{"compound": "quartz-type GeO2", "method": "MACE-MPA-0 (machine-learned potential)", "volume [Å³/atom]": 14.4, "measured": "volume 13.53 Å³/atom (diffraction)"}
{"compound": "PSe5TiTl", "space_group": "C2/m", "method": "PBE", "remark": "doubtful", "mean electron effective mass [m_e]": 1.20}
{"compound": "B2CoFe", "space_group": "Pmn2_1", "system": "(100)-oriented surface, film thickness 7.5 Å", "method": "PBEsol", "mean distance to the nearest neighbour [Å]": 1.924, "distance between the film's outermost nuclei [Å]": 5.902, "shortest distance between two atoms [Å]": 1.787}
{"compound": "Fe3Co2Ni3", "space_group": "Pm", "method": "PBEsol", "mean distance from Co to its 12 nearest neighbours [Å]": 2.466, "mean distance from Ni to its 12 nearest neighbours [Å]": 2.471}